Computed values

[HSE] SiO2 (C2/m, No. 12): cell parameter a = 10.41 Å, lattice parameter b = 15.13 Å, lattice constant c = 8.955 Å, density = 1.762 g/cc, mean nearest-neighbor separation = 1.605 Å, interaxial angle β in the conventional cell = 105.4 deg [experiment: SiO2 (amorphous, silica glass): density 2.21 g/cm³]
[r²SCAN] CuAl2-type Cr2B, -1% uniaxial strain along [001]: cell parameter a = 5.121 Å, lattice constant c = 4.195 Å, density = 6.932 g/cc, mean nearest-neighbor separation = 2.152 Å, shortest B–X distance (X in the first shell) = 2.098 Å, largest B–ligand distance in the first coordination shell = 2.180 Å [experiment: unstrained Cr2B (I4/mcm): a = 5.185, c = 4.316 Å (diffraction); unstrained Cr2B (tetragonal, I4/mcm): density 6.53 g/cm³]
[r²SCAN] LiMgLa2Ru2Si4 (C222, No. 21): cell parameter a = 5.948 Å, lattice parameter b = 10.42 Å, lattice constant c = 5.946 Å, density = 5.618 g/cc, mean nearest-neighbor separation = 2.604 Å, shortest Mg–X distance (X in the first shell) = 2.542 Å
[r2SCAN+D3(BJ)] Zr2NbReS8 (Imm2), +1.5% uniaxial strain along [001]: cell parameter a = 3.355 Å, lattice parameter b = 24.56 Å, lattice constant c = 5.941 Å, density = 4.871 g/cc, mean nearest-neighbor separation = 2.473 Å, shortest Nb–X distance (X in the first shell) = 2.499 Å
[r²SCAN] Ag3Cu5 (P2/m, No. 10): cell parameter a = 5.431 Å, lattice parameter b = 2.732 Å, lattice constant c = 7.445 Å, density = 9.642 g/cc, mean nearest-neighbor separation = 2.621 Å, interaxial angle β in the conventional cell = 90.97 deg
[r²SCAN] V4TiC5 (R-3m), -1% biaxial strain in the (0001) plane: cell parameter a = 2.926 Å, lattice constant c = 36.39 Å, density = 5.756 g/cc, mean nearest-neighbor separation = 2.069 Å, shortest C–X distance (X in the first shell) = 2.050 Å, largest C–ligand distance in the first coordination shell = 2.121 Å
[HSE06+D3] C6H11Cl3O2 (P21/c, No. 14), at 4 GPa: cell parameter a = 11.90 Å, lattice parameter b = 4.683 Å, lattice constant c = 15.43 Å, density = 1.963 g/cc, mean nearest-neighbor separation = 1.164 Å, shortest O–X distance (X in the first shell) = 0.983 Å
[r²SCAN] MoCo4Cu (I422): cell parameter a = 5.569 Å, lattice constant c = 4.851 Å, density = 8.724 g/cc, mean nearest-neighbor separation = 2.291 Å
[r2SCAN+D3(BJ)] C6H8N3O5Re (P-1), at 6 GPa: cell parameter a = 4.664 Å, lattice parameter b = 8.735 Å, lattice constant c = 9.723 Å, density = 3.396 g/cc, mean nearest-neighbor separation = 1.224 Å, largest Re–ligand distance in the first coordination shell = 1.735 Å
[r²SCAN] AuZn5 (P21/m): cell parameter a = 3.816 Å, lattice parameter b = 7.991 Å, lattice constant c = 5.928 Å, density = 9.678 g/cc, mean nearest-neighbor separation = 2.616 Å, interaxial angle β in the conventional cell = 96.11 deg
[r²SCAN] LaBi2O4Cl (P4/mmm, No. 123): cell parameter a = 3.956 Å, lattice constant c = 9.140 Å, density = 7.620 g/cc, mean nearest-neighbor separation = 2.428 Å, shortest Cl–X distance (X in the first shell) = 3.427 Å, largest Cl–ligand distance in the first coordination shell = 3.956 Å [experiment: a = 3.955, c = 9.127 Å (X-ray and neutron powder diffraction)]
[r2SCAN+D3(BJ)] C18H10Cl2N2O4 (P21/c): cell parameter a = 12.03 Å, lattice constant c = 17.46 Å, density = 1.800 g/cc, mean nearest-neighbor separation = 1.201 Å, interaxial angle β in the conventional cell = 114.3 deg
[GGA-PBEsol] RuMn2Al3 (P4/mmm, No. 123): cell parameter a = 2.933 Å, lattice constant c = 8.942 Å, density = 6.302 g/cc, mean nearest-neighbor separation = 2.537 Å
[GGA-PBEsol] CoCu4Al2 (R-3m): cell parameter a = 2.638 Å, lattice constant c = 42.02 Å, density = 7.220 g/cc, mean nearest-neighbor separation = 2.482 Å
[GGA-PBEsol] CrTi2HfN4 (R3m, No. 160), at 2 GPa: cell parameter a = 3.037 Å, lattice constant c = 28.67 Å, density = 8.316 g/cc, mean nearest-neighbor separation = 2.105 Å, shortest Ti–X distance (X in the first shell) = 2.111 Å, largest Ti–ligand distance in the first coordination shell = 2.133 Å
[r²SCAN] TiCoRhSi (Cmmm, No. 65), +1% biaxial strain in the (001) plane: cell parameter a = 5.545 Å, lattice parameter b = 6.764 Å, lattice constant c = 10.90 Å, density = 7.726 g/cc, mean nearest-neighbor separation = 2.565 Å, shortest Ti–X distance (X in the first shell) = 2.536 Å